With HSEsol, we obtain for Sn substituting for Bi in Bi2Ti4O11 (space group C2/m) (1 in 4) (remark: doubtful) a computed widest DOS gap near the Fermi level EF of 1.445 eV. When undoped Bi2Ti4O11 (monoclinic, C2/c) is measured, the optical gap is 3.24 eV (powder, UV-Vis diffuse reflectance).

Calculations on Sc2VN3 (space group P-3m1) with DFT-LDA yield a density of states within about 0.4 eV of the Fermi energy of 0.302 states/eV per atom.

With GGA-PBE, we obtain for a (0001)-oriented corundum-type Ti2O3 surface (4.7 Å film) a computed bandgap energy of 0.00 eV. Measurements on bulk Ti2O3 (α, R-3c) find a band gap of 0.1 eV (approximate value).

With PBE+D3(BJ), we obtain for a neutral sulfur monovacancy (V_{S}) in NbS2 (space group P63/mmc, no. 194) (24-atom cell) an average outward breathing displacement of the defect's nearest neighbours of 0.154 Å and a displacement d_max of the most displaced host atom of 0.372 Å.

Calculations on Li2CaSiO4 (space group I-42m, no. 121) with r²SCAN yield a computed bandgap energy of 6.22 eV.

Calculations on C49 TiSi2 (space group Cmcm) with r2SCAN+rVV10 yield a density of states within about 0.2 eV of the Fermi energy of 0.245 states/eV per atom.

Calculations on a (0 1 0)-oriented Ga5AlP6 surface (space group Cm, no. 8) (11.5 Å film) with HSE06@PBE yield a computed bandgap energy of 1.76 eV.

With GGA-PBEsol, we obtain for gallium incorporated on the tin sublattice (Ga_{Sn}) in zeta′-Au5Sn (1 in 4) (remark: doubtful) an energy of substitution of 0.04 eV.

With BLYP, we obtain for tetragonal WSi2 a density of states within about 0.2 eV of the Fermi energy of 0.081 states/eV per atom.

With GGA-PBE, we obtain for a (1 1 0)-oriented sphalerite ZnTe surface (13.0 Å film) a CBM depth below vacuum of 3.32 eV. Measurements on ZnTe (cubic, F-43m) find an electron affinity of 3.5 eV.

Calculations on a (0 1 0)-oriented TiGeO4 surface (space group Cmmm, no. 65) (9.8 Å film) with GGA-PBE yield a CBM depth below vacuum of 6.66 eV.

With PBE+D3(BJ), we obtain for a free-standing 2D crystal of matlockite-type BiOI (1 layer) a cleaving energy of 0.31 J/m2.

With optB88-vdW, we obtain for a (110) slab of BeNi (about 11 Å thick, with Ti for the outermost Be) a density of states within about 0.2 eV of the Fermi energy of 0.736 states/eV per atom.

With GGA-PBE, we obtain for a (0 1 0)-oriented MnP-type NiSi surface (5.1 Å film) an E_vac − EF of 4.62 eV. Measurements on NiSi (Pnma) find a work function of 4.84 eV (approximate value).

Calculations on a (0 1 0)-oriented TiNbSi4 surface (space group Amm2, no. 38) (3.5 Å film) with GGA-PBE yield a density of states within about 0.2 eV of the Fermi energy of 0.938 states/eV per atom.

Calculations on Mo2S2SeTe (space group P3m1, no. 156) with PBE0 yield a computed widest DOS gap near the Fermi level EF of 1.579 eV and a computed HOMO-LUMO gap of 1.579 eV.

With GFN1-xTB (tight binding), we obtain for diamond cubic Si (space group Fd-3m) an incompressibility of 84 GPa. When Si (Fd-3m) is measured, the bulk modulus is 97.7 GPa (diamond, 0 K).

Calculations on a sheet of Al2TeSe with HSEsol yield a computed bandgap energy of 2.30 eV.

Calculations on germanium incorporated on the gallium sublattice (Ge_{Ga}) in Be4ReGa (space group F-43m, no. 216) (1 in 8) with GGA-PBE yield a density of states within about 0.4 eV of the Fermi energy of 0.440 states/eV per atom.

Calculations on Na2Au2PbGe (space group Cm, no. 8) with GGA-PBE yield a density of states within about 0.4 eV of the Fermi energy of 0.289 states/eV per atom.

Calculations on a free-standing 2D crystal of MoSeTe (space group P63mc, no. 186) (1 layer) with PBE+D3(BJ) yield an enthalpy of formation of -0.33 eV atom⁻¹.

Calculations on fluorite-type CoSi2 with PET-MAD-S 1.6 (machine-learned potential) yield a volume of 12.5 Å3/atom. When it is measured, the volume is 12.87 Å³/atom (diffraction).

Calculations on a (1 0 0)-oriented MgCoO2 surface (space group Pmn21, no. 31) (6.6 Å film) with PBE+U (remark: not the ground state) yield a largest atomic spin magnetic moment of 2.606 Bohr magnetons.

With GGA-PBEsol, we obtain for MgZnGe2O6 (space group R3) a computed widest DOS gap near the Fermi level EF of 2.950 eV and a computed HOMO-LUMO gap of 2.950 eV.

With MACE-MPA-0 (machine-learned potential), we obtain for MgZnSiGeO6 (space group R3, no. 146) an enthalpy of formation of -2.28 eV atom⁻¹.

Calculations on a (0001)-oriented α-quartz SiO2 surface (space group P3221, no. 154) (5.5 Å film) with RPBE+D3 yield a CBM depth below vacuum of 4.62 eV. Measurements on SiO2 (amorphous) find an electron affinity of 0.9 eV (298 K).

With AM05, we obtain for the (100) surface of InPb4Te5 (space group I4/mmm) (6.8 Å film) (remark: doubtful: it includes the strain energy of another functional's geometry) a surface energy of 0.42 J/m2.

With SevenNet-0 (machine-learned potential), we obtain for a (11-20)-oriented CaFCl surface (space group P63/mmc, no. 194) (7.8 Å film) a surface energy of 0.49 J/m2.

Calculations on the (110) surface of KNaSe (space group F-43m) (7.7 Å film) with PBE+D3(BJ) (remark: doubtful: it includes the strain energy of another functional's geometry) yield a surface energy of 0.39 J/m2.

With GGA-PBE, we obtain for a (1 1 0)-oriented Ti2CN surface (space group P4/mmm, no. 123) (12.9 Å film) a mean nearest-neighbor separation of 2.100 Å, a slab thickness between the outermost nuclei of 10.87 Å and a shortest interatomic distance of 2.013 Å.

Calculations on BiSb3Se6 (space group Cm, no. 8) with r2SCAN+D3(BJ) yield a lattice constant a of 19.52 Å, a cell parameter along the b axis of 4.051 Å, a lattice constant c of 7.035 Å, a theoretical density of 6.302 g/cm3, a mean nearest-neighbor separation of 2.801 Å and a conventional-cell β of 96.92 °.

With GGA-PBE, we obtain for Ga5AsSb4 (space group Imm2, no. 44) (remark: doubtful) a modulus of rigidity (Hill average) of 30.47 GPa, a modulus of elasticity (Hill average) of 75.23 GPa, an isotropic Poisson ratio (VRH) of 0.234, an empirically predicted hardness HV of 4.601 GPa, a polycrystalline longitudinal sound velocity of 4.082 km s⁻¹ and a transverse sound velocity vt of the polycrystalline aggregate of 2.404 km s⁻¹.